Crystal & Symmetry & System & Theory & Remark & Result & observed \\
\hline
selenium dioxide & Pmc2$_{1}$, #26 & under an applied pressure of 2 GPa & HSE06+BSE & - & ground-state direct-exciton binding energy 1.091 eV; first bright exciton energy E$_{X}$ 4.488 eV; index of refraction n at a wavelength of 589 nm accounting for electron-hole attraction 2.170 & SeO2 (P42/mbc) at ambient pressure: refractive index 1.76 (at 589 nm) \\
Ba$_{2}$ZrPdO$_{6}$ & Fm$\bar{3}$m, #225 & - & r2SCAN & - & ΔH$_{f}$ -2.67 eV/atom & - \\
Ca$_{5}$Cd$_{4}$Sn & P4/mmm, #123 & - & PBEsol & - & volume per atom 26.8 A^3/atom & - \\
beta-Y2NCl3 & C2/m & +2.4% uniaxial strain along [010] & PET-OMAD-S (machine-learned potential) & - & volume per atom 22.3 A^3/atom & unstrained Y2NCl3 (C2/m): volume 21.86 Å³/atom (diffraction) \\
La3Cu2Sn4 & C2/m & - & PBEsol & without LO-TO splitting & highest optical phonon frequency at Γ 234 cm⁻¹ & - \\
UCr$_{2}$ & Fd$\bar{3}$m, #227 & - & optPBE-vdW & - & ΔH$_{f}$ 0.19 eV/atom & - \\
Mn$_{4}$FeRu$_{3}$Ni$_{4}$In$_{4}$ & P$\bar{4}$3m, #215 & - & HSE06 & - & theoretical band gap 0.00 eV & - \\
TiMoCo$_{6}$ & P$\bar{6}$m2, #187 & biaxially strained by -3% in the (0001) plane & rVV10 & - & average DOS within approximately ±0.2 eV of the Fermi level 0.835 states/eV per atom & - \\